First-principles data

Within rev-vdW-DF2, In6Se5S [P3m1, no. 156] is found to have a volume of 29.3 Å³/atom.

Zr2FeNi9 [P4/mmm, no. 123] was studied in r2SCAN meta-GGA, where its volume equals 12.2 Å³/atom.

Within HSE06+D3, C4H10N4O2 [P-1, no. 2] is found to have a volume of 8.3 Å³/atom. In the lab, C4H10N4O2 (P-1) shows a volume of 8.77 Å³/atom (295 K, diffraction).

Within r²SCAN+D3(BJ), C6H6Cl2N2O [P-1, no. 2] is found to have a volume of 11.1 Å³/atom.

Within OFR2, BaPb2P2O8 [R3m, no. 160] is found to have a volume of 13.9 Å³/atom.

Within GGA-PBEsol, Nb3Ga4 [Immm] is found to have a volume of 16.1 Å³/atom.

TiCoNi [I4mm] (at 7.5 GPa) was studied in GGA-PBEsol, where its volume equals 11.5 Å³/atom.

Within PET-OMat-S (machine-learned potential), CuTi4Al5 [P4/mmm, no. 123] is found to have a volume of 15.6 Å³/atom.

Within HSE06 hybrid DFT, Cu4CdAl [C2/m, no. 12] is found to have a volume of 13.8 Å³/atom.

Within GGA-PBEsol, Hf4N [Cmce, no. 64] is found to have a volume of 18.0 Å³/atom.

Within PET-OMat-S (machine-learned potential), Cu2MnSiSSe3 [Cm] is found to have a volume of 21.1 Å³/atom.

Within GGA-PBEsol, PtHgF6 [R-3, no. 148] (+0.8% uniaxial strain parallel to [0001]) is found to have a volume of 14.2 Å³/atom.

Bi3Se2S2 [C2/m, no. 12] was studied in r2SCAN meta-GGA, where its volume equals 30.1 Å³/atom.

C4H6N2S2Pb [Pmmn] was studied in r²SCAN+D3(BJ), where its volume equals 14.1 Å³/atom.

spinel CdAl2O4 [Fd-3m, no. 227] (P = 4 GPa) was studied in WC, where its volume equals 10.4 Å³/atom.

Within SevenNet-0 (machine-learned potential), Ba2HfOS3 [Immm, no. 71] ((001) in-plane biaxial strain of -0.5%) is found to have a volume of 24.3 Å³/atom.

RuCu2Pt2Pd4 [Imm2, no. 44] was studied in PET-OMat-S (machine-learned potential), where its volume equals 14.5 Å³/atom.

Ti3Mo4 [I4/mmm] (-1.6% biaxial strain in the (001) plane) was studied in GGA-PBEsol, where its volume equals 15.3 Å³/atom.

Sc2Ga3 [Immm, no. 71] was studied in PET-OMAD-S (machine-learned potential), where its volume equals 18.3 Å³/atom.

Within r2SCAN meta-GGA, Ni3HgAlGa [Pmmm] (+0.5% biaxial strain in the (001) plane) is found to have a volume of 13.0 Å³/atom.

PtZrSe3Te [Pm] (+1.5% uniaxial strain along [001]) was studied in r²SCAN+rVV10, where its volume equals 24.6 Å³/atom.

Within GGA-PBEsol, PbCd3SeTe3 [R3m, no. 160] is found to have a volume of 35.5 Å³/atom.

Within GGA-PBEsol, BaSe [P63/mmc, no. 194] is found to have a volume of 34.8 Å³/atom. In experiments on BaSe (Fm-3m), the volume is 35.94 Å³/atom (diffraction).

Within GGA-PBEsol, GaAlSe2 [I4/mcm, no. 140] is found to have a volume of 22.3 Å³/atom.